Simulation summary

Compound; Symmetry; experiment; Functional; Volume [Å³/atom]
SrNiO3; P63mc; -; PBEsol; 11.8
Sc2Te3; C2/c; Sc2Te3 (Fddd): volume 29.41 Å³/atom (298 K, diffraction); r²SCAN; 30.4
EuAl2Ge2; P-3m1; volume 22.51 Å³/atom (293 K, diffraction); PBEsol; 21.4
Fe3PtPd2; Pmmm; -; PET-OMat-S (machine-learned potential); 13.0
ZrTi4Ir; C2/m; -; r²SCAN; 17.3
LiCeSn2; Cmcm; volume 22.71 Å³/atom (diffraction); PET-OMat-S (machine-learned potential); 24.7
RuRhCoAl3; P3m1; -; MACE-MPA-0 (machine-learned potential); 13.0
Ru4Ir4Co; I4/mmm; -; PET-OMat-S (machine-learned potential); 13.8
Ba5CaMg4; P4/mmm; -; PBEsol; 41.4
Ba3SrO3; R3m; -; r²SCAN; 30.4
Ni10HgAu; C2/m; -; SevenNet-0 (machine-learned potential); 12.1
AgZnPS4; I-4; AgZnPS4 (Pna21): volume 20.59 Å³/atom (diffraction); SevenNet-l3i5 (machine-learned potential); 22.9
CoPd; P-6m2; -; PET-OMat-S (machine-learned potential); 13.4
Ca2AuGa; Fm-3m; -; MACE-MPA-0 (machine-learned potential); 24.7
BaPtSn3; Fmm2; -; SevenNet-l3i5 (machine-learned potential); 27.9
Ba2MgO3; C2/c; -; r2SCAN+D3(BJ); 17.5
Cs2ZnSnTe4; I-42m; -; LDA; 35.5
Na2TlPO4; I-42m; -; HSE06; 14.8
HfPd4Zn5; P4/mmm; -; MACE-MPA-0 (machine-learned potential); 15.2
Lu3Sb3TeO12; P1; -; HSE06+D3; 13.5
PdAuBi6; R-3; -; PET-OMAD-S (machine-learned potential); 27.6
chalcopyrite MgSiP2; -; volume 20.65 Å³/atom (diffraction); r2SCAN+D3(BJ); 20.5
Pt4Bi3SbSe4; Cm; -; PET-MAD-S 1.6 (machine-learned potential); 23.7
LaLu5IrTe2; Amm2; -; MACE-MPA-0 (machine-learned potential); 26.6